When a W-for-Ge substitution (WGe) in rutile GeO2 [No. 136] (1 in 16) is calculated with r2SCAN, the a-axis length is 4.427 Å, the length of lattice vector c is 2.898 Å, the average distance from the dopant site to its 6 nearest neighbors is 1.987 Å and the atomic volume change ΔΩ/Ω0 is 1.720 %.

When the (101) surface of bct Sn [I4/mmm] (15.4 Å film) is calculated with r2SCAN, the mean nearest-neighbour distance is 3.192 Å, the z_max − z_min of the slab's atomic positions is 12.38 Å and the min. internuclear distance is 3.148 Å.

When Zn2Cd3Se3S2 [No. 8] is calculated with HSE06, the calculated density is 5.097 g/cm3, the mean nearest-neighbour distance is 2.474 Å, the a-axis length is 21.66 Å, the lattice parameter b is 4.122 Å, the length of lattice vector c is 5.820 Å and the conventional-cell β is 105.4 °.

We ran HISS on the (10-10) facet of Bi4Pt3Te2 [No. 157] (6.1 Å film) and found that its computed E_gap is 0.00 eV.

When a neutral vacancy on the N sublattice (VN) (next to 3 Hf and 3 Zr) in TiZr2HfN4 [No. 156] (32-atom cell, from the pure elements) is calculated with r2SCAN+rVV10, the E_f is 3.95 eV.

We ran r2SCAN on a Si-for-C substitution (SiC) (site 3 of 3) in Ti4Hf4C5 [No. 160] (1 in 10) and found that its a-axis length is 6.399 Å, its length of lattice vector c is 16.08 Å, its average distance from the dopant site to its 6 nearest neighbors is 2.490 Å and its atomic volume change ΔΩ/Ω0 is 5.422 %.

We ran r2SCAN on the (110) facet of FeRbCs2F6 [No. 225] (13.0 Å film) and found that its specific surface energy is 0.33 J/m^2.

When the (0001) facet of PuCl3 [No. 176] (6.2 Å film) is calculated with LDA+U (remark: doubtful), the DOS within ~0.2 eV of EF is 0.468 states/eV per atom and the degree of spin polarisation around EF is 100 %.

When neutral antisite Te on the Sn sublattice (TeSn) (site 1 of 2) in HgSn2PbTe4 [No. 10] (32-atom cell) is calculated with HSE06, the DOS within ~0.4 eV of EF is 0.257 states/eV per atom.

We ran HSE06 on a Zn-for-Ag substitution (ZnAg) in Ag2CaBaAs2 [No. 164] (5.56% Zn) and found that its computed largest energy gap near the Fermi level is 0.464 eV and its computed ε(lowest unoccupied) − ε(highest occupied) is 0.000 eV.

When a neutral vacancy on the N sublattice (VN) (site 1 of 2) in TaYN2O [No. 26] (40-atom cell) is calculated with HSE06, the computed largest energy gap near the Fermi level is 1.633 eV and the computed ε(lowest unoccupied) − ε(highest occupied) is 0.000 eV. In experiments on undoped TaYN2O (alloy, Pnma), the band gap is 2.1 eV (diffuse reflectance).

We ran r2SCAN on Ge substituting for C (next to 4 Si) in Ta2TiSi2C5 [P3m1] (1 in 15) and found that its energy of substitution is 1.37 eV.

When a Bi-for-Te substitution (BiTe) in Hg2CdSeTe2 [No. 119] (1 in 10) is calculated with N12 (remark: doubtful), the net spin magnetization integrated over the cell is 0.000 μ_B and the largest on-site spin moment is 0.000 μ_B.

We ran MS-PBEl on Zn5Hg3S4Te4 [No. 6] and found that its computed ε(lowest unoccupied) − ε(highest occupied) is 0.000 eV.

When the (110) facet of Ni4PdPt3 [No. 99] (3.8 Å film) is calculated with HSE06 (remark: doubtful: it includes the strain energy of another functional's geometry), the specific surface energy is 1.81 J/m^2.

When a thin (010)-oriented layer of NbZr3Hf (about 14 Å thick (on the ordered crystal's own axes), with Sc for the outermost Zr) is calculated with MS-B86bl, the DOS within ~0.2 eV of EF is 1.411 states/eV per atom.

We ran r2SCAN on a neutral vacancy on the Ru sublattice (v(Ru)) in PdRuV6 [No. 200] (32-atom cell) and found that its DOS within ~0.4 eV of EF is 1.062 states/eV per atom.

When Bi substituting for Sn in SnWO5 [C2] (1 in 4) is calculated with r2SCAN, the net spin magnetization integrated over the cell is 0.926 μ_B and the largest on-site spin moment is 0.225 μ_B.

We ran PBEsol on the (11-20) surface of InTeS2 [R-3m] (3.8 Å film) (remark: doubtful: the k-points may have missed a band edge, or a crossing of bands) and found that its DOS within ~0.2 eV of EF is 0.141 states/eV per atom.

When NbTi2CN2 [No. 107] is calculated with WC (remark: doubtful: it includes the strain energy of another functional's geometry), the formation energy is -1.58 eV atom⁻¹.

We ran PBEsol on the (10-10) facet of GaHf2N [No. 194] (8.3 Å film) and found that its specific surface energy is 2.48 J/m^2.

We ran PBEsol on Ag3PS3 [No. 161] and found that its formation energy is -0.10 eV atom⁻¹.

We ran HSEsol on a (001) film of ZrMnGe (about 14 Å thick (on the ordered crystal's own axes)) and found that its net magnetic moment μ is 0.92 Bohr magnetons per atom.

We ran PBEsol on the (100) surface of Ca6ZnAl [I4/mmm] (13.2 Å film) and found that its specific surface energy is 0.61 J/m^2.

We ran r2SCAN on the (110) facet of Al3Co2Ti [No. 123] (4.0 Å film) and found that its net magnetic moment μ is 0.47 Bohr magnetons per atom.

We ran r2SCAN+rVV10 on the (100) surface of FePt2Ni [I-4m2] (9.3 Å film) and found that its net magnetic moment μ is 1.24 Bohr magnetons per atom.

We ran r2SCAN on a Hf-for-Ta substitution (HfTa) (site 1 of 2) in MoWTa2C4 [No. 156] (1 in 8) and found that its energy of substitution is 0.57 eV.

When a Cd-for-Cu substitution (CdCu) in CuKS [No. 62] (1 in 8) is calculated with RS-DDH, the computed largest energy gap near the Fermi level is 1.727 eV, the computed ε(lowest unoccupied) − ε(highest occupied) is 1.429 eV, the net spin magnetization integrated over the cell is 1 μ_B and the largest on-site spin moment is 0.162 μ_B.

We ran r2SCAN on the (100) facet of Al3AsSb2 [No. 119] (10.6 Å film) and found that its specific surface energy is 0.68 J/m^2.

We ran HISS on the (001) surface of CoAsTe [P213] (5.9 Å film) and found that its computed lowest direct bandgap is 1.454 eV.

When the (110) surface of Sr2Pb [Pnma] (9.1 Å film) is calculated with r2SCAN, the WF is 2.72 eV.

When a Ru-for-Ta substitution (RuTa) in M'-TaYO4 [No. 13] (1 in 4) is calculated with PBEsol, the energy of substitution is 7.84 eV.